Li3H3As2 (Pm); DD-r²SCANH; calculated bandgap energy 3.28 eV
TiVInC (P63mc); r²SCAN; calculated bandgap energy 0.00 eV
Si4C3Ge (P-43m), at 6 GPa; HSE; calculated bandgap energy 0.00 eV
LiIn3Sb2Te2 (P-4m2); HSE; calculated bandgap energy 0.89 eV
MgAu3In2 (P-3m1), in the unit cell of MgRh3In2; r²SCAN; calculated bandgap energy 0.00 eV
brookite (TiO2); r²SCAN+SOC; calculated bandgap energy 2.74 eV [lab value: band gap = 3.14 eV (brookite)]
TaWSe3Te (P3m1), shear strain of +3% between the [0001] and [1-100] directions; rMS-RPBEl; calculated bandgap energy 0.00 eV
ZnPdNiIn (F-43m); HSE; calculated bandgap energy 0.00 eV
ordered Ba0.8Sr0.2O (I4/m); GGA-PBEsol; calculated bandgap energy 1.98 eV
chalcopyrite CdGeAs2 (I-42d); HISS; calculated bandgap energy 0.90 eV [lab value: band gap = 0.53 eV (chalcopyrite, 298 K)]
BaB2SiS6 (P1); evGW0@r²SCAN; calculated bandgap energy 4.34 eV
TiSiC2 (P-4m2), at 1.5 GPa; HSE; calculated bandgap energy 1.54 eV
CaMo2O5 (P2_1/m), biaxially strained by +1.5% in the (100) plane; GGA-PBEsol (remark: doubtful: it relaxed to a cell whose proportions differ from the given one's by over 8%); calculated bandgap energy 0.00 eV
Hf2SnTiO8 (Cmm2); revPBE0; calculated bandgap energy 4.88 eV
half-Heusler YPdSb (F-43m); GW (G₀W₀@HSE06); calculated bandgap energy 0.64 eV
MgCd2S3 (P-3m1); HSE; calculated bandgap energy 1.92 eV
Sc4AsS3 (I4/mmm); SCAN+rVV10; calculated bandgap energy 0.00 eV
RbCu2VS4 (Ama2), shear strain of +4.5% between the [100] and [010] directions; GGA-PBEsol; calculated bandgap energy 1.11 eV [lab value: unstrained RbCu2VS4 (Ama2): band gap = 1.45 eV (optical measurement)]
Zr2Mo3N5 (P-6m2); HSE12s; calculated bandgap energy 0.00 eV
Ag8CuNi (Cmmm); HSE12s; calculated bandgap energy 0.00 eV
In4NP3 (R3m), biaxially strained by +3% in the (0001) plane; r²SCAN; calculated bandgap energy 0.00 eV
Sr2MgAl (R3m); r²SCAN+SOC; calculated bandgap energy 0.00 eV
CdGa2Se4 (P-42m), on the lattice of ZnGa2Se4; evGW0@r²SCAN; calculated bandgap energy 2.50 eV [lab value: unstrained CdGa2Se4 (defect chalcopyrite, I-4): band gap = 2.43 eV (298 K)]
LaGaSeS (Pm); TM; calculated bandgap energy 0.57 eV
Sc2PbTiO6 (R3), +3.6% (0001) biaxial strain, out-of-plane dimension fixed; HSE; calculated bandgap energy 3.74 eV
CuInTeS (Cc); HSE; calculated bandgap energy 1.06 eV
ordered NI0.5Br0.5Cl (P-1); PBEsol+D3(BJ); calculated bandgap energy 1.42 eV
ordered Ge0.8Si0.2 (I4/mmm); HSE; calculated bandgap energy 0.00 eV [lab value: Ge0.8Si0.2 (diamond, random alloy, Fd-3m): band gap = 0.85 eV (300 K)]
ScAlN2 (P4/mmm), +3.6% biaxial strain in the (001) plane; GW (G₀W₀@PBE); calculated bandgap energy 1.77 eV
tetragonal SrHfO3 (I4/mcm), biaxially strained by +3% in the (001) plane; GGA-PBEsol; calculated bandgap energy 3.98 eV [lab value: unstrained SrHfO3 (cubic perovskite, Pm-3m): band gap = 6.1 eV]
Cd3ZnTe4 (Amm2), -3% uniaxial strain along [100]; HSE; calculated bandgap energy 1.44 eV
BeCdO2 (I-42d), at p = 6 GPa; TPSSh; calculated bandgap energy 2.40 eV